Computed values

According to PET-MAD-S 1.6 (machine-learned potential), rock-salt BaS [Fm-3m] has an atomic volume of 33.1 A^3/atom. In experiments on it, the volume is 32.58 Å³/atom (diffraction). According to DFT-PBEsol, NiAs-type NiBi [P63/mmc] has an atomic volume of 18.9 A^3/atom. According to DFT-PBE, RuOs3 [No. 44] has an atomic volume of 14.1 A^3/atom. According to DFT-PBEsol, Ge2Sb2Te5 [P-1] has an atomic volume of 29.6 A^3/atom.